Calculated properties

compound & symmetry & system & functional & remark & maximum zone-center phonon frequency (no LO-TO splitting) [cm-1] & lab value \\
\hline
orthorhombic SiSe$_{2}$ & - & biaxially strained by -1.5% in the (001) plane & PBEsol+D3 & doubtful: it relaxed to a cell whose proportions differ from the given one's by over 8%; without LO-TO splitting & 505 & unstrained SiSe2 (bulk chain structure of edge-sharing tetrahedra, Ibam): highest zone-centre phonon = 515 cm⁻¹ (Raman) \\
Al1 Ga1 P2 & P-4m2 & - & PBEsol & without LO-TO splitting & 434 & - \\
Nb1 O4 V1 & P-4m2 & - & MACE-MPA-0 (machine-learned potential) & without LO-TO splitting & 616 & - \\
C5 Si4 Sn1 & P3m1 & biaxially strained by -1.2% in the (0001) plane & PBE & without LO-TO splitting & 915 & - \\